GGA-PBEsol gives rhombohedral CsSnSb (R3m) (remark: without LO-TO splitting) a top zone-centre optical mode of 168 cm⁻¹.
DFT-LDA predicts that rhombohedral Mg2Pb3S3Se2 (R-3m) (biaxial ε_∥ = -2%, (10-10) plane) has an elastic strain energy of 6.730 meV/atom and a mean in-plane stress σ_∥ (positive = tensile) of -2.387 GPa.
r²SCAN gives cubic Hf2RuPd (Fm-3m) a unit-cell parameter a of 6.541 Å, a theoretical density of 13.39 g/cm³ and an average distance from each atom to its closest neighbor of 2.832 Å.
BLYP predicts that hexagonal close-packed Zr has a volume per atom of 24.2 Å³ per atom. In the lab, Zr (P63/mmc) shows a volume of 23.28 Å³/atom (diffraction).
r²SCAN gives TiTaWMo (Cmm2) a unit-cell parameter a of 3.214 Å, a lattice constant b of 4.584 Å, a c lattice constant of 8.872 Å, a theoretical density of 12.92 g/cm³ and an average distance from each atom to its closest neighbor of 2.717 Å.
r2SCAN+rVV10 gives BaBi2S4 (R-3m) an electron effective mass m* of 0.33 m0.
PBEsol+U predicts that rhombohedral ZnHfO3 (R3c) has a calculated bandgap of 3.68 eV.
GGA-PBEsol gives Re2FeSn3 (Cmmm) (on the lattice of Mn2FeSn3) an average distance from each atom to its closest neighbor of 2.626 Å and a mean distance d_avg of the 10 nearest atoms from the Re site of 2.656 Å.
GGA-PBEsol predicts that orthorhombic Ti3Ir2NiInAl2 (Amm2) has a density of states N(E) averaged over approximately E_F ± 0.2 eV of 0.385 states/eV per atom, a G_H of 85.43 GPa, a Young's modulus (Voigt–Reuss–Hill average) of 220.6 GPa, a ν_H of 0.291, a longitudinal wave velocity of the polycrystalline aggregate of 5.597 km/s and a transverse elastic wave velocity in the polycrystal of 3.038 km/s.
GGA-PBEsol predicts that Ir4Bi4Se3S (R3) has an electron effective mass m* of 0.31 m0.
rVV10 gives HfSeTe (P3m1) (+3% biaxial strain in the (0001) plane) a lowest ω_opt(Γ) (< 0 if imaginary) of 74.59 cm⁻¹.
SevenNet-0 (machine-learned potential) predicts that tetragonal ordered Sn0.125Ge0.75Si0.125 (I-4) (biaxial ε_∥ = +2%, (001) plane) has a lowest ω_opt(Γ) (< 0 if imaginary) of 62.49 cm⁻¹.
HSE gives tetragonal Hf4SnPbAs6 (I-42m) (biaxial ε_∥ = +1.6%, (100) plane) a calculated bandgap of 0.00 eV.
DFT-LDA predicts that CaB2ZrO6 (R-3c) has a volume per atom of 11.0 Å³ per atom.
SevenNet-0 (machine-learned potential) gives cubic FeIr7 (Fm-3m) (remark: not the ground state) a volume per atom of 14.3 Å³ per atom.
GGA-PBEsol predicts that triclinic ordered In0.5Ga2.5N2As (P1) (remark: without LO-TO splitting) has a top zone-centre optical mode of 592 cm⁻¹.
r²SCAN predicts that hexagonal HgZn2S3 (P63mc) (remark: without LO-TO splitting) has a top zone-centre optical mode of 339 cm⁻¹.
N12 gives cubic K2SiCl6 (Fm-3m) an electron effective mass m* of 0.63 m0.
r2SCAN+rVV10 gives tetragonal CoRuPd4Al6 (I4/mmm) a volume per atom of 13.5 Å³ per atom.
DFT-LDA gives trigonal Pb2TeCl2 (P-3m1) a Θ_D (elastic) of 161.4 K.
MS1 predicts that ScGe2TaO6 (Amm2) has a reciprocal of the direction-averaged inverse hole effective mass of 0.878 m0.
DFT-LDA predicts that tetragonal TiRuAl6 (P4/mmm) has a density of states N(E) averaged over approximately E_F ± 0.2 eV of 0.419 states/eV per atom.
GGA-PBEsol predicts that hexagonal Pt3Rh (P-6m2) (same cell size and shape as Pt3Au) has a Drude ħω_p (c-axis component) of 4.477 eV, a mean ρ_0 × λ over crystal directions of 5.263 10⁻¹⁶ Ω m², a product of resistivity and electron mean free path in the ab plane of 4.257 10⁻¹⁶ Ω m² and a product of resistivity and electron mean free path along the c direction of 9.984 10⁻¹⁶ Ω m².
r2SCAN+D3(BJ) predicts that orthorhombic InGa5NPBi4 (Pmm2) (same cell size and shape as InGa5NPSb4) has a density of states N(E) averaged over approximately E_F ± 0.4 eV of 0.100 states/eV per atom.
r²SCAN predicts that CuInSn (P42/mmc) has a unit-cell parameter a of 4.487 Å, a c lattice constant of 6.363 Å, a theoretical density of 7.702 g/cm³, an average distance from each atom to its closest neighbor of 2.750 Å and an average distance between In and its 4 nearest neighbours of 2.750 Å.
GGA-PBEsol gives orthorhombic ordered GaAs0.5Sb0.5 (Pmm2) a Θ_D (elastic) of 285.7 K.
r2SCAN+D3(BJ)-ATM predicts that α′-Ga2S3 (Cc) (under an applied pressure of 8 GPa) has a volume per atom of 18.8 Å³ per atom. Experimentally, Ga2S3 (Cc) at ambient pressure has a volume of 21.34 Å³/atom (294 K, diffraction).
r²SCAN predicts that BeCd2ZnTe4 (R3m) (+3% biaxial strain in the (0001) plane) has a lowest ω_opt(Γ) (< 0 if imaginary) of 27.35 cm⁻¹.
GGA-PBEsol predicts that rhombohedral SrNiCl6 (R-3m) (remark: without LO-TO splitting) has a top zone-centre optical mode of 338 cm⁻¹.
HSE predicts that tetragonal SrMgScPt2 (I-4m2) (same cell size and shape as SrMgTiPt2) has a density of states N(E) averaged over approximately E_F ± 0.2 eV of 0.370 states/eV per atom.
GGA-PBEsol predicts that hexagonal TiAg2 (P6/mmm) has a Θ_D (elastic) of 290.3 K.
DD-r2SCANH gives KHCl2 (I4/mcm) a calculated bandgap of 9.00 eV.